Computed values

1. powellite (calcium molybdenum oxide): DD-r2SCANH calculated E_g 5.83 eV [measured: band gap 3.87 eV (powder, optical band gap)]
2. Pt3AuAs8 in R-3, no. 148: BEEF-vdW calculated E_g 0.00 eV
3. KAuCl4 in P21/c, +2.4% uniaxial strain along [010]: HSE06@PBE calculated E_g 2.79 eV
4. LuHgSn2 in P4/nmm, no. 129, in the LuGaSn2 lattice: HSE06 hybrid DFT calculated E_g 0.00 eV
5. BeZnSeTe in Pmm2, no. 25: GW (G₀W₀@PBEsol) calculated E_g 2.28 eV
6. RaSrO4 in C2/m, no. 12, at 12 GPa: TASK calculated E_g 4.32 eV
7. SbGa4PAs4 in R3m: HSE06 hybrid DFT calculated E_g 0.00 eV
8. zinc carbodiimide (ZnCN2) in R-3m, no. 166: GLLB-SC calculated E_g 3.56 eV [measured: ZnCN2 (I-42d): band gap 4.32 eV (indirect gap)]
9. Ba3SrZn3H14 in P31m: HSE06 hybrid DFT calculated E_g 2.01 eV
10. MgPbZn4Te6 in P3m1, no. 156: HSE06 hybrid DFT calculated E_g 1.36 eV
11. LiNbO3-type TiNiO3: DFT-LDA (remark: not the ground state; doubtful: the run may have ended in a false, metastable or unconverged electronic or spin state) calculated E_g 0.00 eV
12. InGa3Al4N2Sb6 in Cm, no. 8: vdW-DF3-opt2 calculated E_g 0.00 eV
13. elemental silicon (Si) in C2/m, no. 12, +1.2% (010) biaxial strain: HSE06 hybrid DFT calculated E_g 1.00 eV [measured: unstrained Si (diamond cubic, Fd-3m): band gap 1.1 eV]
14. Bi2As2Se3Te3 in R3m, no. 160: HSE06 hybrid DFT calculated E_g 0.59 eV
15. BeGa2Te4 in I-4, -1% biaxial strain in the (001) plane: HSE06 hybrid DFT calculated E_g 1.56 eV
16. Mn2CoGe in P4/mmm, no. 123, -1.5% (001) biaxial strain: GGA-PBEsol calculated E_g 0.00 eV
17. K4TaNb3N8 in P-4, no. 81: r2SCAN meta-GGA calculated E_g 2.60 eV
18. LaScPtFeZn4 in Amm2, no. 38: HSE06 hybrid DFT calculated E_g 0.00 eV
19. Cd2InVAs4 in I-4, no. 82, ε_biax = +1.5% in the (001) plane, all other strains zero: HSE06 hybrid DFT (remark: doubtful: the k-points may have missed a band edge, or a crossing of bands) calculated E_g 0.56 eV
20. Hg4Mg2SeTe5 in Cm: HSE06 hybrid DFT calculated E_g 0.73 eV
21. cubic barium silicide, at 3 GPa: optB88-vdW calculated E_g 0.00 eV [measured: BaSi2 (Pnma) at ambient pressure: band gap 1.3 eV]
22. Y2W in I4/mmm: HSE03 calculated E_g 0.00 eV
23. NbMnNi2 in I4/mmm, on the lattice of MoMnNi2: r2SCAN+rVV10 calculated E_g 0.00 eV
24. BaZrPbO5 in C2/c: LAK calculated E_g 1.86 eV
25. LaFe2Sn in P6_3/mmc, no. 194: HSE06 hybrid DFT calculated E_g 0.00 eV
26. MnBeSe2 in P-4m2, no. 115, uud spin arrangement: HSE06 hybrid DFT calculated E_g 2.50 eV
27. HgZn3S3Te in R3m, -0.8% biaxial strain in the (0001) plane: r2SCAN meta-GGA calculated E_g 0.00 eV
28. L12 Fe3Ga, -1.5% [111] uniaxial strain: r2SCAN meta-GGA calculated E_g 0.00 eV
29. Hg4ZnSeTe4 in Cm, no. 8, in the Cd4ZnSeTe4 lattice: GGA-PBEsol calculated E_g 0.00 eV
30. Ag8In3Sb in R3m, no. 160: HSEsol calculated E_g 0.00 eV
31. Ru3Ga in Pm-3m, on the lattice of Fe3Ga: revTPSS calculated E_g 0.00 eV
32. Ti4C3Sb in R-3m, no. 166: GGA-PBEsol calculated E_g 0.00 eV